First-principles data

Task: estimate the PBE0@PBE result for Zn2As2O7 (C2/m) (+1.5% biaxial strain in the (100) plane).
Answer: theoretical electronic band gap 4.37 eV

Task: estimate the r2SCAN0 result for ceria (CeO2) (Fm-3m) (-1% biaxial strain in the (111) plane).
Answer: theoretical electronic band gap 4.66 eV
Experimentally, unstrained CeO2 (fluorite, Fm-3m) has a band gap of 3.23 eV (diffuse reflectance).